DFT results

## CaSn2(OH)6 [R-3]
TASK results
calculated energy gap: 4.07 eV

## SrSe3 [Pca21]
HSE06 results
calculated energy gap: 1.28 eV

## rhombohedral TlBiSe₂ [R3̄m, rhombohedral]
HSE06 results
calculated energy gap: 0.50 eV

## defect pyrochlore AgSbO₃
HSE06 results
calculated energy gap: 2.07 eV
expt.: band gap 2.3 eV (powder, spectroscopic ellipsometry)

## tetragonal Ag₃Sn [I4/mmm, tetragonal]
r2SCAN+rVV10 results
calculated energy gap: 0.00 eV
expt.: Ag3Sn (Pmmn): band gap 0 eV (a metal, no gap)

## orthorhombic MgMnB₄ [Pbam, orthorhombic]
HSE06 results
calculated energy gap: 0.36 eV

## 1T-Li₂NiO₂
r2SCAN+U results
calculated energy gap: 3.91 eV

## monoclinic Cu₂NiV₂O₈ [P2₁/c, monoclinic]
r²SCAN results
calculated energy gap: 1.05 eV

## MgInBr3 [Pnma]
HSE06 results
calculated energy gap: 2.45 eV

## tetragonal Ga₂Se₅ [I4/m, tetragonal]
HSE06+D3 results
calculated energy gap: 2.28 eV

## cubic BaSrMgIrO₆ [F4̄3m, cubic]
HSE06 results
calculated energy gap: 1.52 eV

## monoclinic Ba₂Sr₂Ga₅AlO₁₂Te [C2, monoclinic]
HSE06 results
calculated energy gap: 3.01 eV

## tetragonal GeO₂ [I4/m, tetragonal]
HSE06 results
calculated energy gap: 4.45 eV
expt.: GeO2 (rutile, P42/mnm): band gap 4.68 eV (10 K, optical absorption)

## monoclinic PtSiS₃ [C2/m, monoclinic]
HSE06 results
calculated energy gap: 2.70 eV

## cubic Tl₂Pb₂O₃ [I2₁3, cubic]
HSE06 results
calculated energy gap: 2.67 eV

## monoclinic ordered LiInTe₀.₅S₁.₅ [C2, monoclinic]
HSE06 results
calculated energy gap: 2.75 eV

## tetragonal ordered CuIn₀.₅Al₀.₅Se₂ [I4̄, tetragonal]
HSE06 results
calculated energy gap: 1.47 eV

## Sn3Ta4O13 [R3m]
G0W0 with spin-orbit coupling results
calculated energy gap: 4.01 eV

## Li3TaTe4 [P-43m]
DD-RSH-CAM with spin-orbit coupling results
calculated energy gap: 3.24 eV

## Sc4FeRu4Rh [P4/m]
r²SCAN results
calculated energy gap: 0.00 eV

## cubic KRuO₃ [Pm3̄m, cubic]
HSE06 results
calculated energy gap: 1.41 eV

## Cu2S [Pn-3m]
HSE06 results
calculated energy gap: 2.60 eV
expt.: Cu2S (phase not stated): band gap 1.2 eV

## SrRu2O6 [P-31m]
HSE06 results
calculated energy gap: 2.35 eV
expt.: band gap 0.4 eV (single crystal, 10 K, Ru L3 RIXS)

## tetragonal ZnAl₂GeN₄ [I4̄, tetragonal]
HSE06 results
calculated energy gap: 4.12 eV